{"compound": "Ti3MoC4", "space_group": "R-3m", "method": "BEEF-vdW", "V/N [A^3/atom]": 10}
{"compound": "CaIr2In2", "space_group": "I4/mmm", "method": "vdW-DF-C09", "V/N [A^3/atom]": 22}
{"compound": "CuBiS", "space_group": "P1", "method": "optB88-vdW", "V/N [A^3/atom]": 25}
{"compound": "W4SeTe7", "space_group": "P3m1", "method": "rev-vdW-DF2", "V/N [A^3/atom]": 25}
{"compound": "Lu (lutetium)", "space_group": "P63/mmc", "system": "[11-20] axis strained uniaxially by +1.5%", "method": "vdW-DF2", "V/N [A^3/atom]": 30, "experiment": "unstrained Lu (P63/mmc): volume = 29.50 Å³/atom (diffraction)"}
{"compound": "Ir2SbAsS2", "space_group": "P21", "method": "r²SCAN", "V/N [A^3/atom]": 18}
{"compound": "PdNb2S6", "space_group": "C2/m", "system": "+1.2% (010) biaxial strain", "method": "r2SCAN+D3(BJ)", "V/N [A^3/atom]": 20}
{"compound": "V3Cr4", "space_group": "R-3", "method": "GGA-PBEsol", "V/N [A^3/atom]": 12}
{"compound": "MoCo2CuAl4", "space_group": "R-3m", "method": "DFT-LDA", "V/N [A^3/atom]": 12}
{"compound": "Li6AsSb", "space_group": "P-6m2", "method": "r²SCAN", "V/N [A^3/atom]": 18}
{"compound": "InGaS3", "space_group": "P61", "system": "external pressure of 4.5 GPa", "method": "r²SCAN", "V/N [A^3/atom]": 22}
{"compound": "ScInGaCrO6", "space_group": "R3", "method": "r²SCAN", "V/N [A^3/atom]": 11}
{"compound": "SnVS4", "space_group": "R3m", "method": "rev-vdW-DF2", "V/N [A^3/atom]": 19}
{"compound": "TaV2Ni6Mg3", "space_group": "Cmmm", "method": "GGA-PBEsol", "V/N [A^3/atom]": 13}
{"compound": "Pt2Ni3Pb4", "space_group": "P3m1", "system": "-0.75% (0001) biaxial strain", "method": "r2SCAN+SOC", "V/N [A^3/atom]": 19}
{"compound": "LaBiGeN2O2", "space_group": "P3m1", "method": "r²SCAN", "V/N [A^3/atom]": 18}
{"compound": "Ba2CuO2F", "space_group": "R-3m", "method": "SevenNet-0 (machine-learned potential)", "V/N [A^3/atom]": 23}
{"compound": "NbS2", "space_group": "P63/mmc", "method": "GFN1-xTB (tight binding)", "remark": "doubtful: it relaxed to a cell whose proportions differ from the given one's by over 8%", "V/N [A^3/atom]": 15}
{"compound": "A-type lutetium oxide", "space_group": "P-3m1", "method": "GAM", "V/N [A^3/atom]": 14, "experiment": "Lu2O3 (I213): volume = 13.94 Å³/atom (diffraction)"}
{"compound": "CrFeB2", "space_group": "Cmcm", "method": "r²SCAN", "V/N [A^3/atom]": 8}
{"compound": "InB3P3As", "space_group": "Cm", "system": "+0.5% (001) biaxial strain", "method": "r²SCAN", "V/N [A^3/atom]": 16}
{"compound": "In2SnI6", "space_group": "R3", "method": "rev-vdW-DF2", "V/N [A^3/atom]": 43}
{"compound": "CrV2WN4", "space_group": "P-6m2", "system": "[0001] axis strained uniaxially by +3%", "method": "SOGGA", "V/N [A^3/atom]": 9}
{"compound": "C4H8N2O4", "space_group": "C2/m", "system": "external pressure of 8 GPa", "method": "DFT-LDA", "V/N [A^3/atom]": 7, "experiment": "C4H8N2O4 (C2/m) at ambient pressure: volume = 9.35 Å³/atom (diffraction)"}